First-principles data

At the TM level, intermetallic Co3CuInBi (No. 156) shows a density of states within about 0.2 eV of the Fermi level of 0.713 states/eV per atom, a spin polarisation near the Fermi level of -11.38 % and a largest spin moment on one atom of 0.812 μB.

At the MACE-MPA-0 (machine-learned potential) level, BaFe2Si (P63/mmc) shows a bulk modulus of 73 GPa.

At the DFT-r2SCAN level, CoSr2O2ClI (No. 107) shows an energy of formation of -2.28 eV/atom.

At the DFT-r2SCAN level, copper cadmium tin telluride (Cu2CdSnTe4) (No. 39) shows a density of 5.926 g/cm³, a mean distance to the nearest neighbour of 2.621 Å, a lattice constant a of 8.877 Å, a lattice constant b of 8.857 Å and a lattice constant c of 12.38 Å. In experiments on Cu2CdSnTe4 (monoclinic), the density is 6.14 g/cm³.

At the r2SCAN+D4 level, C6Cl2N2S4 (No. 14) (ε_biax = +2.4% in the (001) plane, all other strains zero) shows a calculated smallest direct gap of 1.025 eV.

At the DFT-HSE06 level, bismuth oxide (BiO2) (No. 15) (biaxially strained by +3% in the (100) plane) shows a calculated smallest direct gap of 2.230 eV and a mean in-plane stress, positive in tension of 4.364 GPa. When unstrained BiO2 (C2/c) is measured, the optical gap is 2.0 eV (at an unstated temperature).

At the EAM (force field) level, intermetallic Co7Ni2Cu (No. 156) shows an elastic constant C44 of 59.35 GPa, a Poisson's ratio (Hill average) of 0.329, a longitudinal speed of sound in a polycrystal of 5.469 km/s, a transverse speed of sound in a polycrystal of 2.764 km/s and an elastic Debye temperature of 412.9 K.

According to DFT (LDA), α-O (No. 12) has a largest spin moment on one atom of 0.805 μB.